Calculated properties

| compound | symmetry | functional | result |
|---|---|---|---|
| Sr2NiMoO6 | Fm-3m | r²SCAN+U | net moment 0.00 μB per atom |
| Pb2(SO4)F2 | C2/c, no. 15 | a Pourbaix diagram (r²SCAN, with tabulated energies of ions and oxides) | largest share of its atoms other than O and H that dissolve or leave as gas from pH 5 to 9 and from 0.6 to 1 V 100 %; volume of the solids with oxygen that it turns into where it is least stable from pH 5 to 9 and from 0.6 to 1 V, over its own 0.9; largest driving force to decompose in water from pH 5 to 9 and from 0.6 to 1 V 0.09 eV per atom; log10 of its highest solubility in mol/kg from pH 5 to 9 and from 0.6 to 1 V -0.20 |
| Cs2Pb2O3 | R-3m, no. 166 | r²SCAN+rVV10 | volume 26.4 Å³ per atom |
| RbLi3TiO4 | P-1, no. 2 | r2SCAN | volume 11.3 Å³ per atom |